Simulation summary

Task: estimate the GGA-PBE result for alpha-titanium (P63/mmc, no. 194) (ε_biax = +0.8% in the (0001) plane).
Answer: D(E) averaged from about 0.2 eV below to about 0.2 eV above EF 1.102 states/eV per atom, mean Fermi velocity ⟨vF⟩ 2.700 10⁵ m/s, strain energy 1.351 meV atom⁻¹ and direction-averaged in-plane stress σip (positive for tension) 1.509 GPa

Q: What does PET-OMat-S+D3(BJ) (machine-learned potential) give for tungsten(IV) sulfide (WS2) (P63/mmc, no. 194) (ε_biax = -3% in the (0001) plane)?
A: The average volume per atom is 16.8 Å³/atom.
Experimentally, unstrained WS2 (P63/mmc) has a volume of 17.68 Å³/atom (diffraction).

Task: estimate the GGA-PBE result for TiS (P63/mmc) (remark: doubtful: it includes the strain energy of another functional's geometry).
Answer: energy relative to the R-3m phase -88.23 meV atom⁻¹

Task: estimate the PET-OMat-S (machine-learned potential) result for sodium monoxide (Na2O) (Fm-3m, no. 225) (ε_biax = +2.4% in the (110) plane, all other strains zero).
Answer: strain energy 5.265 meV atom⁻¹ and direction-averaged in-plane stress σip (positive for tension) 2.256 GPa

Task: estimate the GGA-PBEsol result for a two-dimensional crystal of TaNb2S6.
Answer: D(E) averaged from about 0.2 eV below to about 0.2 eV above EF 0.503 states/eV per atom

Task: estimate the HSE06@PBE result for Zr3Si3N8 (R3, no. 146) (fixed Ge3Si3N8 cell).
Answer: calculated smallest direct gap 2.924 eV

Task: estimate the GGA-PBE result for IrCo3GeSi3 (R3) (at 7.5 GPa).
Answer: dilatation ΔV/V -3.221 %

Task: estimate the LDA result for Cd6S3Se2Te (Cm, no. 8) (under uniaxial strain of +0.5% in the [100] direction) (remark: doubtful: the gap is so narrow that the bands may be inverted).
Answer: hole effective mass (harmonic mean over directions) 0.145 mₑ

Q: What does GGA-PBEsol give for CsKSnCl6 (P42/mmc, no. 131)?
A: The energy relative to the ordered F-43m structure is -1.044 meV atom⁻¹.

Q: What does HSE03 give for PtPdSe4 (P21/c, no. 14) (ε_biax = +3% in the (001) plane)?
A: The calculated band gap Eg is 0.00 eV.

Task: estimate the GFN1-xTB (tight binding) result for Ge3Si5 (Amm2) (-1% biaxial strain in the (100) plane) (remark: without LO-TO splitting).
Answer: highest phonon wavenumber at q = 0 (without LO–TO splitting) 452 cm⁻¹

Task: estimate the r²SCAN result for CaAs2O6 (P-31m, no. 162).
Answer: G_Hill 74.90 GPa, Young's modulus E in the Hill approximation 189.6 GPa, elastic modulus C11 332.7 GPa, elastic modulus C12 127.1 GPa and elastic modulus C13 59.61 GPa

Q: What does PBE+D3(BJ) give for MoSSe (P-6m2, no. 187) (ε_biax = -2% in the (0001) plane)?
A: The average volume per atom is 17.8 Å³/atom.

Q: What does GGA-PBE give for LaPtInSi2 (Pmm2, no. 25) (+2% strain along [100], no Poisson relaxation)?
A: The ⟨dNN⟩ is 2.683 angstrom, the smallest first-neighbour distance of silicon is 2.441 angstrom and the maximum first-shell Si–neighbour separation r_max is 2.732 angstrom.

Task: estimate the LDA result for CaZn2 (Imma, no. 74) (at a pressure of 2 GPa).
Answer: calculated band gap Eg 0.00 eV

Task: estimate the r2SCAN+rVV10 result for WNbS2Te2 (P3m1).
Answer: electronic DOS g(EF) 0.733 states/eV per atom

Q: What does SCAN give for MoCo2NiSi8 (R3m, no. 160) (remark: doubtful: it includes the strain energy of another functional's geometry)?
A: The formation enthalpy is -0.27 eV atom⁻¹.

Task: estimate the GGA-PBEsol result for In2GaAl3N6 (Cm, no. 8) (ε_biax = +1.5% in the (001) plane, all other strains zero).
Answer: hole effective mass (harmonic mean over directions) 1.429 mₑ, strain energy 6.487 meV atom⁻¹ and direction-averaged in-plane stress σip (positive for tension) 5.741 GPa

Task: estimate the GGA-PBEsol result for Sn3Si5 (P-43m, no. 215) (+2.4% strain along [111], no Poisson relaxation).
Answer: softest optical mode frequency at q = 0 (negative if unstable) 64.67 cm⁻¹

Task: estimate the GGA-PBE result for Sr2NbTiO6 (I4/m, no. 87).
Answer: theoretical density 5.348 g/cm3, ⟨dNN⟩ 2.139 angstrom, cell parameter a 5.646 angstrom and c 8.026 angstrom

Task: estimate the WC result for NbMoN2 (P-3m1, no. 164) (under uniaxial strain of -3% in the [0001] direction).
Answer: D(E) averaged from about 0.2 eV below to about 0.2 eV above EF 0.398 states/eV per atom

Q: What does PBE0@PBE give for W4Se7S (Cm) (-2% biaxial strain in the (001) plane)?
A: The calculated band gap Eg is 1.78 eV.

Task: estimate the PET-MAD-S 1.6+D3(BJ) (machine-learned potential) result for LiBiBr4 (R-3m, no. 166).
Answer: formation enthalpy -0.98 eV atom⁻¹

Task: estimate the HSE06@PBE result for InB2AlP4 (Amm2) (+1% uniaxial strain along [001]) (remark: doubtful: the step to a band edge, which was taken from another method's bands, may not hold here).
Answer: calculated smallest direct gap 1.137 eV

Q: What does GGA-PBEsol give for Sc5InN6 (P2/m, no. 10) (ε_biax = +1.6% in the (001) plane)?
A: The maximum first-shell N–neighbour separation r_max is 2.343 angstrom and the lattice strain Δd/d0 of the (001) planes is -0.761 %.

Q: What does LDA give for NbSiC2 (P3m1, no. 156)?
A: The D(E) averaged from about 0.2 eV below to about 0.2 eV above EF is 0.597 states/eV per atom and the mean Fermi velocity ⟨vF⟩ is 3.018 10⁵ m/s.

Task: estimate the GGA-PBEsol result for lithium chloride (LiCl) (P63mc, no. 186) (shear strain of +3% between the [0001] and [11-20] directions).
Answer: strain energy 0.466 meV atom⁻¹ and shearing stress 0.245 GPa

Q: What does GGA-PBEsol give for Au2V3S6Te (P-62m, no. 189)?
A: The average volume per atom is 16.7 Å³/atom.

Q: What does rev-vdW-DF2 give for CoAuSb4 (C2/m, no. 12)?
A: The theoretical density is 9.001 g/cm3, the ⟨dNN⟩ is 2.785 angstrom, the cell parameter a is 12.62 angstrom, the unit-cell edge length b is 3.108 angstrom, the c is 7.303 angstrom and the β (conventional cell) is 106.8 °.

Task: estimate the PET-OMat-S+D3(BJ) (machine-learned potential) result for InGaN2 (P3m1, no. 156) (remark: without LO-TO splitting).
Answer: highest phonon wavenumber at q = 0 (without LO–TO splitting) 641 cm⁻¹

Task: estimate the PBE+D2 result for ScNbGa2 (P4/mmm, no. 123).
Answer: D(E) averaged from about 0.2 eV below to about 0.2 eV above EF 0.677 states/eV per atom and mean Fermi velocity ⟨vF⟩ 2.900 10⁵ m/s

Task: estimate the LDA result for Ba2HfPbO6 (P4/mmm).
Answer: theoretical density 8.638 g/cm3, ⟨dNN⟩ 2.238 angstrom, cell parameter a 4.177 angstrom, c 8.332 angstrom and ⟨d⟩ from the Ba site to its 5 NNs 2.937 angstrom